Simulation summary

## C1 Fe1 Y2 Zn1 (space group P4/mmm)
vdW-DF3-opt1 results
volume: 17.4 Å³/atom

## In1 Sb1 Sn1 (space group P3m1), -0.75% [0001] uniaxial strain
SevenNet-0 (machine-learned potential) results
volume: 30.4 Å³/atom

## B2 Nb3 (space group P4/mbm)
AM05 results
volume: 12.5 Å³/atom

## Ba2 Li1 (space group I4/mcm)
DFT-LDA results
volume: 44.2 Å³/atom

## rhombohedral bismuth telluride, -3.6% [1-100] uniaxial strain
r2SCAN+D3(BJ) results
volume: 34.5 Å³/atom
lab value: unstrained Bi2Te3 (R-3m): volume 33.95 Å³/atom (diffraction)

## B2 V2 Zr1 (space group I4/mmm)
TM results
volume: 11.6 Å³/atom

## La2SbAs (space group R-3m)
DFT (PBEsol) results
volume: 30.9 Å³/atom

## rhombohedral antimony (space group R-3m), under biaxial strain of +3% in the (10-10) plane
r2SCAN meta-GGA results
volume: 32.8 Å³/atom
lab value: unstrained Sb (R-3m): volume 30.20 Å³/atom (diffraction)

## delafossite copper indium oxide (space group R-3m), -1.5% [11-20] uniaxial strain
MACE-MPA-0 (machine-learned potential) results
volume: 14.3 Å³/atom
lab value: unstrained CuInO2 (R-3m): volume 13.60 Å³/atom (diffraction)

## Ba1 Cu2 P2 (space group I4/mmm)
optB88-vdW results
volume: 19.4 Å³/atom

## ordered TiS0.5Se1.5 (space group Pm), -3% [100] uniaxial strain
BEEF-vdW results
volume: 22.5 Å³/atom

## YLu3S8 (space group P1)
r2SCAN meta-GGA results
volume: 21.9 Å³/atom

## Nb1 S3 Te3 Zr2 (space group Cm)
rVV10 results
volume: 26.2 Å³/atom

## Bi1 Ca1 In4 Sb1 (space group Cm)
HSE12 results
remark: doubtful: it relaxed to a cell whose proportions differ from the given one's by over 8%
volume: 28.2 Å³/atom

## Cu8 Ga1 (space group I4/mmm)
HSE06 hybrid DFT results
volume: 12.3 Å³/atom

## Fe1 Se3 Ta1 (space group P21/m)
rVV10 results
remark: not the ground state
volume: 21.5 Å³/atom

## As1 Zr2 (space group I4/mmm)
HSE06 hybrid DFT results
volume: 19.5 Å³/atom

## Ca1 Cd2 Hg2 S5 (space group Imm2)
r2SCAN meta-GGA results
volume: 26.7 Å³/atom

## Ag3Ga (space group Pm-3m), -0.8% biaxial strain in the (111) plane
HSE06 hybrid DFT results
volume: 17.1 Å³/atom

## wurtzite boron nitride, +2.4% [1-100] uniaxial strain
DFT (PBEsol) results
volume: 6.0 Å³/atom
lab value: unstrained BN (F-43m): volume 5.91 Å³/atom (diffraction)

## Al2PN (space group P-4m2)
LAK results
volume: 15.0 Å³/atom

## Cu1 Ge3 Sr1 (space group I4mm)
MACE-MPA-0 (machine-learned potential) results
volume: 20.8 Å³/atom

## Ge2 La1 Zn2 (space group P-3m1)
HSE06 hybrid DFT results
volume: 22.3 Å³/atom

## Li2GeSe2Te (space group Imm2)
GAM results
volume: 27.8 Å³/atom

## Mg1 Pt6 Sn1 (space group P4/mmm)
DFT (PBEsol) results
volume: 15.5 Å³/atom

## N1 Sc1 Sn1 Ti1 (space group P-6m2)
BEEF-vdW results
volume: 15.8 Å³/atom

## ScHfAl (space group P4/nmm)
PET-OMat-S (machine-learned potential) results
volume: 22.0 Å³/atom

## N1 W3 (space group P6322)
DFT (PBEsol) results
volume: 13.1 Å³/atom

## Hf2 Mg2 Pd1 (space group I4/mmm)
DFT (PBEsol) results
volume: 19.9 Å³/atom

## Si1 V1 W1 (space group I4mm)
HSE06 hybrid DFT results
volume: 13.7 Å³/atom

## Cu1 La1 P1 (space group I41md)
HSE12s results
volume: 20.2 Å³/atom

## Ga1 P1 Sc2 (space group Cmcm), under biaxial strain of -1% in the (001) plane
optPBE-vdW results
volume: 19.4 Å³/atom